Simulation summary

As6Sn2Sr5 [Pbam, no. 55]; r2SCAN+rVV10; tin 5s occupation number per atom 1.3; mean energy of the filled tin 5s states measured from the valence band edge -8.11 eV; tin 5p occupation number per atom 2.4; arsenic 4s occupation number per atom 1.7; mean energy of the filled arsenic 4s states measured from the valence band edge -10.09 eV; arsenic 4p occupation number per atom 4.4
BaIrSr [P2_1/m, no. 11]; r2SCAN+rVV10; absolute value of the nuclear quadrupole coupling constant of strontium 54.6 MHz; Sr NQR frequency ν_NQR (highest line) 9.01 MHz
CoCl2·2H2O [C2/m, no. 12]; HSE06 hybrid DFT; maximum magnitude of the atomic-sphere moment μ(Co) 2.59 Bohr magnetons; vs experiment: ordered moment 3.3 μB (single crystal, for Co, neutron diffraction)
ClInPbS2 [P2_1/m, no. 11]; r2SCAN+rVV10; Cl-site Vzz 13.0 ×10²¹ V/m²; asymmetry parameter η of the Cl EFG tensor 0.15; absolute value of the nuclear quadrupole coupling constant of chlorine 25.7 MHz; Cl NQR frequency ν_NQR (highest line) 12.9 MHz
K2O6PaW [Fm-3m, no. 225]; r2SCAN meta-GGA; average QTAIM atomic volume of K 17.0 Å³; average QTAIM atomic volume of Pa 15.8 Å³; average QTAIM atomic volume of W 9.4 Å³; average QTAIM atomic volume of O 14.0 Å³
Co5GaMn6 [Cmmm, no. 65]; r2SCAN meta-GGA; Mn-3d N(EF) per eV per Mn atom 0.36; Co-3d N(EF) per eV per Co atom 0.38; Ga-4s N(EF) per eV per Ga atom 0.025; Ga-4p N(EF) per eV per Ga atom 0.13
Pt6Ga8Ge [R-3]; r2SCAN meta-GGA; λ at the reflectance dip 700 nm; reflectance at the dip 54 %
C17H16O4S2 [C2/c, no. 15]; r2SCAN+rVV10 shifted to the HSE06 gap; direct absorption onset at α = 1 μm⁻¹ 3.66 eV; calculated offset of the absorption onset above the band gap 0.04 eV; direct absorption onset at α = 10 μm⁻¹ 3.87 eV; direct absorption coefficient at 589 nm 0.00 per μm; maximum theoretical PV efficiency for a 0.5-micrometer-thick absorber (direct absorption only) 0.7 %